Simulation summary

Q: What does PBE+U give for K4Na2Mn2O7 [P21/c]?
A: The volume is 17.7 Å³/atom.

Q: What does CHGNet 0.3.0 (machine-learned potential) give for La4B2N5 [C2/m] (-0.8% uniaxial strain along [100])?
A: The volume is 15.1 Å³/atom.

Q: What does MACE-MPA-0 (machine-learned potential) give for InGaN$_{2}$ [No. 156] ((0001) in-plane biaxial strain of -1.2%)?
A: The volume is 13.6 Å³/atom.

Q: What does PET-MAD-S 1.6+D3(BJ) (machine-learned potential) give for In$_{2}$GaPAs$_{2}$ [No. 115] ((001) in-plane biaxial strain of -1%)?
A: The volume is 24.9 Å³/atom.

Task: estimate the PBEsol result for Li$_{7}$Mg [No. 187].
Answer: volume 20.2 Å³/atom

Task: estimate the LDA result for Sr$_{2}$CaZr$_{3}$O$_{9}$ [No. 65].
Answer: volume 13.7 Å³/atom

Task: estimate the rSCAN result for CuAu-ordered GaAlAs$_{2}$ [No. 115] ((001) in-plane biaxial strain of -0.5%).
Answer: volume 22.7 Å³/atom

Q: What does PBEsol give for EuGe2-type BaSi$_{2}$?
A: The volume is 24.7 Å³/atom.
As measured, BaSi2 (P-3m1) has a volume of 25.20 Å³/atom (diffraction).

Task: estimate the MACE-MPA-0+D3(BJ) (machine-learned potential) result for Zn2GaAl3O8 [Cm] (+1.5% biaxial strain in the (001) plane).
Answer: volume 10.3 Å³/atom

Task: estimate the LDA result for berndtite (SnS$_{2}$) [No. 164] ((0001) in-plane biaxial strain of +1.6%).
Answer: volume 21.8 Å³/atom

Q: What does PBEsol give for Bi$_{2}$O$_{2}$Se [No. 139] (uniaxial [001] strain of -1.5%)?
A: The volume is 18.1 Å³/atom.
Measurements on unstrained Bi2O2Se (I4/mmm) find a volume of 18.49 Å³/atom (diffraction).

Task: estimate the PBEsol result for NaGe2 [P-3m1].
Answer: volume 23.2 Å³/atom

Task: estimate the r2SCAN result for CdZnS$_{2}$ [No. 115] (P = 4.5 GPa).
Answer: volume 21.1 Å³/atom

Q: What does PBEsol give for RhTe [No. 194]?
A: The volume is 19.5 Å³/atom.
As measured, it has a volume of 19.51 Å³/atom (diffraction).

Task: estimate the rev-vdW-DF2 result for CuSnS$_{2}$ [No. 99].
Answer: volume 20.2 Å³/atom

Q: What does LDA give for tetradymite-type Sb$_{2}$SeTe$_{2}$?
A: The volume is 29.5 Å³/atom.
Experimentally, it has a volume of 30.32 Å³/atom (302 K, diffraction).